tetragonal ordered MnCoPtAl$_{0.5}$Ga$_{0.5}$ (P$\bar{4}$m2), 1/1 superlattice
functional: DFT-PBEsol
calculated band gap: 0.0 eV

orthorhombic Ag$_2$SiTeSe$_2$ (Cmc2$_1$)
functional: DFT-PBEsol
calculated band gap: 0.6 eV

tetragonal intermetallic MgTaAu$_2$ (P4/mmm)
functional: DFT-PBEsol
calculated band gap: 0.0 eV

hexagonal cesium zinc phosphide CsZnP (P6$_3$/mmc)
functional: SCAN+rVV10
calculated band gap: 0.6 eV

trigonal gold aluminum sulfide AuAlS$_2$ (P3m1)
functional: hybrid DFT (HSE06)
calculated band gap: 2.2 eV

NaAgCdSe2 (P3m1)
functional: AM05
calculated band gap: 0.0 eV

monoclinic intermetallic Ti$_2$AgAu (P2/m), 2/2 superlattice
functional: DFT (r2SCAN)
calculated band gap: 0.0 eV

triclinic Ag$_2$SnAsSe$_2$S$_2$ (P1), 1/1 superlattice
functional: hybrid DFT (HSE06)
calculated band gap: 0.0 eV

tetragonal intermetallic TaNbCo (P4/mbm), 1/1 superlattice
functional: hybrid DFT (HSE06)
calculated band gap: 0.0 eV

monoclinic AgCuAlGaSe$_2$Te$_2$ (C2), 1/1 superlattice
functional: TASK
calculated band gap: 1.4 eV

Janus SnSeS, 1/1 superlattice
functional: DFT-PBEsol
calculated band gap: 0.9 eV
experimental value: SnSeS (alloy, P-3m1): band gap = 1.59 eV (nanostructure, diffuse reflectance)

cubic ordered Fe$_3$Si$_{0.5}$Ge$_{0.5}$ (Pm$\bar{3}$), 1/1 superlattice
functional: DFT (LDA)
calculated band gap: 0.0 eV

trigonal intermetallic ZnCoPd$_6$ (P$\bar{3}$m1), 2/2 superlattice
functional: hybrid DFT (HSE06)
calculated band gap: 0.0 eV

monoclinic palladium copper telluride PdCuTe$_4$ (P2/m)
functional: TASK
calculated band gap: 0.0 eV

TaNbTe4 (P3m1), 2 + 2 superlattice
functional: HSE06+D3(BJ)
calculated band gap: 0.0 eV

hexagonal yttrium tantalum nitride YTaN$_2$ (P6$_3$/mmc)
functional: hybrid DFT (HSE06)
calculated band gap: 0.0 eV

RbBrCl2 (R-3m)
functional: hybrid DFT (HSE06)
calculated band gap: 3.8 eV

HfSnTe4 (P3m1, trigonal), superlattice with a 1 + 1 repeat
functional: optB86b-vdW
calculated band gap: 0.0 eV

orthorhombic IrGeP (Pmn2$_1$)
functional: mBEEF
remark: doubtful: the gap is so narrow that the bands may be crossed or inverted
calculated band gap: 0.1 eV

Nb3Te (Pm-3n)
functional: HSEsol
calculated band gap: 0.0 eV
experimental value: band gap = 0 eV (A15, a metal, no gap)

tetragonal intermetallic Sc$_2$NiPd (P4/mmm), 4/4 superlattice
functional: OFR2
calculated band gap: 0.0 eV

monoclinic GeSSe (C2/m)
functional: GLLB-SC
calculated band gap: 2.6 eV

tetragonal palladium nickel germanide PdNiGe (P4/nmm)
functional: hybrid DFT (HSE06)
calculated band gap: 0.0 eV

ScCuSi (P63/mmc)
functional: DFT-PBEsol
calculated band gap: 0.0 eV